Compound	Space group	System	Functional	Remark	Result	experiment
BN (boron nitride)	P$\bar{6}$m2	freestanding sheet, 4L	PBEsol	doubtful	conduction band minimum below the vacuum level 1.7 eV	BN (cubic, F-43m): electron affinity -0.3 eV
Pd2Ni3	-	(100) film, about 7 Å thick ({211} on the underlying cubic axes), with Au for the outermost Pd	PBEsol	-	D(E) averaged from about 0.2 eV below to about 0.2 eV above E$_F$ 1.663 states/eV per atom; spin polarization near E$_F$ -79.95 %	-
L12 ZnPt3	Pm-3m	(111) surface, 9.1 Å film	RPBE	doubtful: it includes the strain energy of another functional's geometry	surface energy 1.2 J/m^2	-
AlCuNi	P3m1	(11$\bar{2}$0) face, 4.0 Å thick film	PBE	-	surface energy 1.6 J/m^2	-
CaF$_2$HfO$_2$	R3m	(11$\bar{2}$0) face, 3.7 Å thick film	PBE	-	VBM depth below vacuum 6.1 eV	-
PdPtS$_2$Te$_2$	Pm	neutral S-on-Te antisite defect (STe) (9-fold site), 24-atom host supercell	PBE+D3(BJ)	-	D(E) averaged from about 0.4 eV below to about 0.4 eV above E$_F$ 0.337 states/eV per atom	-
RuIrSi4	R-3m	-	LDA	-	D(E) averaged from about 0.2 eV below to about 0.2 eV above E$_F$ 0.544 states/eV per atom	-
ordered Ti$_{0.4}$Zr$_{0.6}$N	Immm	-	PET-OMat-S (machine-learned potential)	-	shear modulus (VRH average) 135.9 GPa; E$_{VRH}$ 343.9 GPa; max. Γ phonon freq. (computed cell) 528.9 cm^-1; Hill-averaged Poisson ratio 0.266; longitudinal wave velocity of the polycrystalline aggregate 8.078 km s⁻¹; transverse elastic wave velocity in the polycrystal 4.563 km s⁻¹	-
BCoNi$_3$Y	C222	-	SevenNet-l3i5 (machine-learned potential)	-	formation energy -0.4 eV per atom	-
Hf$_3$Sc	-	(0001)-oriented slab, ~10 Å thick, outermost Hf replaced by Ta	PBEsol	-	work function φ 3.9 eV	-
O$_3$SSn$_4$	-	freestanding sheet	PBE	doubtful: it includes the strain energy of another functional's geometry	formation energy -0.9 eV per atom	-
MnTe	Fm-3m	(110) surface, 9.9 Å film	PET-OMat-S (machine-learned potential)	not the ground state	surface energy 0.5 J/m^2	-
4H-tin(IV) sulfide	P6$_3$mc	freestanding sheet, 5L	revPBE+D3(BJ)	doubtful	VBM depth below vacuum 6.4 eV	SnS2 (P-3m1): ionisation energy 6.44 eV (single crystal, 300 K, slight surface contamination, possible band bending, XPS)
AlGaS$_3$	C2/m	(010) face, 3.6 Å thick film	PBEsol	-	surface energy 0.4 J/m^2	-
NaCl-type lutetium monobismuthide	-	-	rSCAN	-	calculated VBM–CBM gap 0.0 eV	band gap 0 eV (metallic, no gap)
Co$_3$FeNi$_6$Ru$_2$	Cm	-	AM05	doubtful: it includes the strain energy of another functional's geometry	energy relative to the composition-weighted average of FeCoNi$_2$ and RuCoNi$_2$ in their R3m forms -12.93 meV per atom	-
ScTaB2	Pmn21	(100) surface, 7.8 Å film	PBEsol	-	surface energy 2.9 J/m^2	-
Ni$_2$Pt	I4/mmm	(110) face, 5.6 Å thick film	PBEsol	-	nearest-neighbor distance averaged over all atoms 2.436 angstrom; geometric slab thickness excluding atomic radii 3.777 angstrom; separation of the closest pair of atoms 2.369 angstrom	-
ordered Ge$_{0.3}$Si$_{0.7}$	Imm2	As-for-Si substitution (AsSi) (site 2 of 4), doped with 14.3% arsenic	PBE	doubtful: the k-points may have missed a band edge, or a crossing of bands	calculated width of the largest electronic gap close to E$_F$ 0.425 eV	Ge0.3Si0.7 (alloy, amorphous): optical gap 1.5 eV (film, hydrogenated amorphous alloy)
B20-type rhodium monogermanide	-	(001) face, 7.3 Å thick film	PET-OMAD-S (machine-learned potential)	-	surface energy 1.2 J/m^2	-
In2ICl	-	sheet	PBE	-	VBM depth below vacuum 4.8 eV	-
TiN (titanium mononitride)	-	-	PBEsol	-	B$_0$ 303 GPa	bulk modulus 292 GPa
AlBN2	-	(11-20) film, about 7 Å thick (on the ordered crystal's own axes)	PBE0@PBE	-	calculated E$_g$^dir 4.404 eV	-
OSSn	Pna2$_1$	-	PBE	-	formation energy -0.7 eV per atom	-